{"compound": "Magnéli phase V₅O₉", "experimental value": "a = 5.467, b = 7.007 Å (X-ray diffraction, on the paper's own axes)", "method": "revPBE+D3", "lattice constant a [Å]": 5.456, "lattice constant b [Å]": 6.998, "lattice constant c [Å]": 8.354, "cell angle α [degrees]": 69.15, "cell angle β [degrees]": 75.21, "cell angle γ [degrees]": 70.96}
{"compound": "SrMg₃SiN₄", "space_group": "I4₁/a", "experimental value": "a = 11.495, c = 13.512 Å (293 K, diffraction)", "method": "r2SCANh", "lattice constant a [Å]": 11.494, "lattice constant c [Å]": 13.513}
{"compound": "fluorite CdF₂", "experimental value": "a = 5.393 Å (300 K)", "method": "r2SCANh", "lattice constant a [Å]": 5.376}
{"compound": "LaRu4P12", "space_group": "Im-3", "experimental value": "a = 8.06 Å (filled skutterudite)", "method": "PBE0", "lattice constant a [Å]": 8.031}
{"compound": "1T-ZrS₂", "experimental value": "a = 3.662, c = 5.813 Å (octahedral coordination)", "method": "OFR2", "lattice constant a [Å]": 3.658, "lattice constant c [Å]": 5.976}
{"compound": "gamma-CuTi-type ZrAg", "experimental value": "a = 3.47 Å (TiCu type (B11))", "method": "PBE0", "lattice constant a [Å]": 3.490, "lattice constant c [Å]": 6.600}
{"compound": "frankdicksonite (BaF₂)", "experimental value": "a = 6.196 Å (fluorite, 298 K)", "method": "r2SCAN0", "lattice constant a [Å]": 6.175}
{"compound": "LiAlSi2O6", "space_group": "C2/c", "experimental value": "a = 5.22, b = 8.395, c = 9.099 Å (monoclinic pyroxene (alpha-spodumene), single crystal, 294 K, I2/a setting, single-crystal X-ray diffraction, on the paper's own axes)", "method": "rVV10", "lattice constant a [Å]": 9.602, "lattice constant b [Å]": 8.459, "lattice constant c [Å]": 5.277, "cell angle β [degrees]": 110.52}
{"compound": "BeTe", "space_group": "F-43m", "experimental value": "a = 5.61 Å (sphalerite)", "method": "HSE06+D3", "lattice constant a [Å]": 5.542}
{"compound": "cubic Laves phase LuIr₂", "experimental value": "a = 7.46 Å (diffraction)", "method": "rVV10", "lattice constant a [Å]": 7.582}
{"compound": "pyrite-type MnSe₂", "space_group": "Pa3̄", "experimental value": "a = 6.417 Å (pyrite)", "method": "revPBE+D3", "remark": "D3 may have made this false", "lattice constant a [Å]": 6.062}
{"compound": "ThSi2-type BaGe₂", "experimental value": "a = 4.769, c = 14.737 Å", "method": "RPBE", "lattice constant a [Å]": 4.880, "lattice constant c [Å]": 15.034}
{"compound": "copper zinc tin sulfide (Cu₂ZnSnS₄)", "space_group": "I4̄", "experimental value": "a = 5.434, c = 10.838 Å (single crystal, off-stoichiometric, Cu/(Zn+Sn)=0.99, Zn/Sn=0.90)", "method": "AM05", "lattice constant a [Å]": 5.385, "lattice constant c [Å]": 10.777}
{"compound": "mercury indium sulfide (HgIn₂S₄)", "space_group": "Fd3̄m", "experimental value": "a = 10.812 Å", "method": "vdW-DF3-opt2", "lattice constant a [Å]": 10.957}
{"compound": "hexagonal Laves phase ScOs₂", "experimental value": "a = 5.179, c = 8.484 Å (C14)", "method": "BLYP", "lattice constant a [Å]": 5.279, "lattice constant c [Å]": 8.645}
{"compound": "chalcopyrite CdSnP2", "space_group": "I-42d", "experimental value": "a = 5.9 Å", "method": "PBEsol", "lattice constant a [Å]": 5.887, "lattice constant c [Å]": 11.562}
{"compound": "Ca₅(BO₃)₃F", "space_group": "Cm", "experimental value": "a = 8.129, b = 16.051, c = 3.539 Å (diffraction structure determination, on the paper's own axes)", "method": "RPBE", "lattice constant a [Å]": 8.281, "lattice constant b [Å]": 16.437, "lattice constant c [Å]": 3.627, "cell angle β [degrees]": 100.94}
{"compound": "L12 FePd₃", "space_group": "Pm3̄m", "experimental value": "a = 3.848 Å (L1_2)", "method": "revTPSS", "lattice constant a [Å]": 3.831}
{"compound": "SrO2", "space_group": "I4/mmm", "experimental value": "a = 3.56, c = 6.56 Å (C11 type)", "method": "r2SCAN+D4", "lattice constant a [Å]": 3.530, "lattice constant c [Å]": 6.650}
{"compound": "Sr-åkermanite (Sr₂MgSi₂O₇)", "space_group": "P4̄2₁m", "experimental value": "a = 8.011, c = 5.164 Å (293 K, diffraction)", "method": "PBEsol", "lattice constant a [Å]": 8.004, "lattice constant c [Å]": 5.143}
{"compound": "CuAl2-type FeGe₂", "experimental value": "a = 5.899, c = 4.991 Å (Fe2B type)", "method": "PBE", "lattice constant a [Å]": 5.915, "lattice constant c [Å]": 4.941}
{"compound": "Ta", "space_group": "Im-3m", "experimental value": "a = 3.297 Å (polycrystal, arc melted)", "method": "PBEsol", "lattice constant a [Å]": 3.282}
{"compound": "KCN", "space_group": "Pmmn", "experimental value": "a = 4.187 Å (45 K, time-of-flight neutron powder diffraction, on the paper's own axes)", "method": "rVV10", "lattice constant a [Å]": 4.117, "lattice constant b [Å]": 6.021, "lattice constant c [Å]": 5.280}
{"compound": "wolframite InNbO₄", "experimental value": "a = 4.843, b = 5.771, c = 5.149 Å (powder X-ray diffraction at ambient conditions, on the paper's own axes)", "method": "PBE", "lattice constant a [Å]": 4.895, "lattice constant b [Å]": 5.875, "lattice constant c [Å]": 5.200, "cell angle β [degrees]": 91.05}
{"compound": "α-SnS", "space_group": "Pnma", "experimental value": "a = 11.19, b = 3.98, c = 4.33 Å (295 K, synchrotron powder XRD, on the paper's own axes)", "method": "r2SCAN+D3", "lattice constant a [Å]": 11.165, "lattice constant b [Å]": 3.949, "lattice constant c [Å]": 4.458}
{"compound": "TbB4", "space_group": "P4/mbm", "experimental value": "a = 7.118, c = 4.029 Å (tetragonal)", "method": "r2SCAN0", "lattice constant a [Å]": 7.090, "lattice constant c [Å]": 4.015}
{"compound": "zircon TbVO₄", "experimental value": "a = 7.179, c = 6.324 Å (zircon)", "method": "AM05", "lattice constant a [Å]": 7.157, "lattice constant c [Å]": 6.252}
{"compound": "columbite CaNb₂O₆", "experimental value": "a = 14.926, b = 5.752, c = 5.204 Å (diffraction, on the paper's own axes)", "method": "r2SCANh", "lattice constant a [Å]": 14.970, "lattice constant b [Å]": 5.770, "lattice constant c [Å]": 5.204}
{"compound": "δ-Er₂S₃", "space_group": "P2₁/m", "method": "OFR2", "lattice constant a [Å]": 10.006, "lattice constant b [Å]": 3.937, "lattice constant c [Å]": 17.330, "cell angle β [degrees]": 98.65}
{"compound": "MoF5", "space_group": "C2/m", "experimental value": "a = 9.472, b = 14.12, c = 5.086 Å (single crystal, 100 K, single-crystal XRD, on the paper's own axes)", "method": "LDA", "lattice constant a [Å]": 9.197, "lattice constant b [Å]": 13.838, "lattice constant c [Å]": 4.861, "cell angle β [degrees]": 98.34}
{"compound": "CaCu5-type LaNi₅", "experimental value": "a = 5.016, c = 3.983 Å (CaCu5 type, powder, refined composition La0.98Ni5.03, neutron diffraction)", "method": "revTPSS", "lattice constant a [Å]": 4.922, "lattice constant c [Å]": 3.913}
{"compound": "chalcopyrite AgAlSe₂", "experimental value": "a = 5.968, c = 10.77 Å (chalcopyrite, 298 K)", "method": "r2SCANh", "lattice constant a [Å]": 6.000, "lattice constant c [Å]": 10.924}